PbCd4SeTe4 in R3m by r2SCAN50 -> computed lowest direct band-gap energy E_dir 3.275 eV
Sr2MgCrO6 in I4/m by GGA-PBEsol -> formation energy -2.49 eV per atom
Si4S7O in P1 by MACE-MPA-0 (machine-learned potential) -> volume per atom 22.2 Å^3/atom
Ca5VO6 in C2/m, -1% uniaxial strain along [010] by r²SCAN (remark: not the ground state; without LO-TO splitting) -> highest Γ-point phonon frequency 495 cm-1
CaSn2S3 in I4/mmm, +1.5% uniaxial strain along [100] by GGA-PBEsol -> cell parameter along the c axis 17.20 Å, crystal density 4.390 g/cm3, average distance from each atom to its closest neighbor 2.824 Å, shortest center-to-vertex distance in the Ca coordination polyhedron 2.814 Å, longest center-to-vertex distance in the Ca coordination polyhedron 2.867 Å, mean transverse strain ε_trans -0.442 %
MgNb2S6 in C2/m by B1WC -> computed lowest direct band-gap energy E_dir 2.230 eV
ZrPd3 in I4/mmm by EAM (force field) -> minimum optical phonon frequency ω_min at the Γ point (imaginary modes negative) 118.1 cm-1
ZnGeN2 in R-3m by r²SCAN -> volume per atom 9.5 Å^3/atom; vs observed: ZnGeN2 (Pna21): volume 11.40 Å³/atom (diffraction)
In6NPSb4 in Pmm2 by r²SCAN -> unit cell dimension a 4.366 Å, lattice parameter b 13.26 Å, cell parameter along the c axis 6.110 Å, crystal density 5.733 g/cm3, average distance from each atom to its closest neighbor 2.528 Å, average distance from In to the nearest atom 2.405 Å
Zn3CdO2S2 in C2 by r2SCAN+D4 -> mean high-frequency relative permittivity 5.397, mean long-wavelength refractive index 2.323
AgCuIn2Te4 in I-42m, (001)-plane biaxial strain: +1% by PET-OMat-S (machine-learned potential) -> volume per atom 33.3 Å^3/atom
YCu3Ge in P4mm by HSE -> minimum optical phonon frequency ω_min at the Γ point (imaginary modes negative) 71.98 cm-1
delta1-MoN by LDA -> N(E) within ~0.2 eV of EF 0.519 states/eV per atom, Fermi velocity averaged over the Fermi surface 6.532 10⁵ m/s
ordered Ga0.25Al0.75Sb in R3m by PET-MAD-S 1.6 (machine-learned potential) (remark: without LO-TO splitting) -> highest Γ-point phonon frequency 322 cm-1
InGa2AlAs4 in Amm2 by MACE-MPA-0 (machine-learned potential) -> highest phonon frequency at q = 0 for the cell used in the calculation 319.1 cm-1, energy of mixing ΔE_mix (reference states: In3AlAs4 and Ga3AlAs4, both in space group Amm2) 17.14 meV/atom
YTaO4 in I-4m2 by r²SCAN -> direction-averaged hole mass mh (harmonic mean) 2.856 m_0
Ru2PtNi in Pmmm by SG4 -> N(E) within ~0.2 eV of EF 1.428 states/eV per atom, Fermi velocity averaged over the Fermi surface 3.002 10⁵ m/s, Hill-averaged shear modulus GH 146.9 GPa, Young's modulus (Voigt–Reuss–Hill average) 379.2 GPa, νH 0.291, aggregate compressional wave velocity VP 5.869 km/s
Mg4NiRh in Cmmm, (010)-plane biaxial strain: -1% by HISS -> N(E) within ~0.2 eV of EF 0.229 states/eV per atom, strain energy per atom 1.247 meV/atom, mean in-plane normal stress in the tension-positive convention -1.288 GPa
LuTa2Ru3 in P4/mmm by HISS -> volume per atom 16.3 Å^3/atom
SrMgLa2 in Fm-3m by BLYP -> N(E) within ~0.2 eV of EF 1.117 states/eV per atom, Fermi velocity averaged over the Fermi surface 3.188 10⁵ m/s, Hill-averaged shear modulus GH 11.70 GPa, Young's modulus (Voigt–Reuss–Hill average) 30.51 GPa, C11 32.04 GPa, C12 22.81 GPa
PdIn2SnBi in P3m1 by HSE -> N(E) within ~0.2 eV of EF 0.423 states/eV per atom
CoPd3Si8 in Cmmm, in the unit cell of CoNi3Si8 by HSE -> N(E) within ~0.4 eV of EF 0.082 states/eV per atom
Mg4PtPdGe2 in P-6m2 by BEEF-vdW -> computed energy band gap 0.00 eV
AgInTe2 in R3m by LDA -> minimum optical phonon frequency ω_min at the Γ point (imaginary modes negative) 26.38 cm-1
Nb4N5 in I4/m, (001)-plane biaxial strain: -1.6% by LDA -> N(E) within ~0.2 eV of EF 0.203 states/eV per atom
Ba2Mg2SeS3 in Pmm2, [001] axis strained uniaxially by -1% by r²SCAN -> total (electronic + ionic) dielectric constant 13.2
SrCa2Te3 in Immm by WC -> computed energy band gap 1.54 eV
TiNbZn2 in P4/mmm by HSE -> computed energy band gap 0.00 eV
RbKI2O6 in Pm by r²SCAN -> direction-averaged hole mass mh (harmonic mean) 0.666 m_0
CdY2ScC in P4/mmm by PET-MAD-S 1.6 (machine-learned potential) -> bulk elastic modulus 81 GPa
SrCa5Se6 in C2/m by PET-OMat-S (machine-learned potential) -> Hill-averaged shear modulus GH 31.05 GPa, Young's modulus (Voigt–Reuss–Hill average) 76.50 GPa, νH 0.232, aggregate compressional wave velocity VP 4.803 km/s, polycrystalline shear wave velocity 2.837 km/s, Debye temperature from elastic constants 310.7 K
TiMnRhGe in F-43m, (001) plane strained biaxially by +1.6%, remaining dimensions unchanged by HSE -> minimum optical phonon frequency ω_min at the Γ point (imaginary modes negative) 204.5 cm-1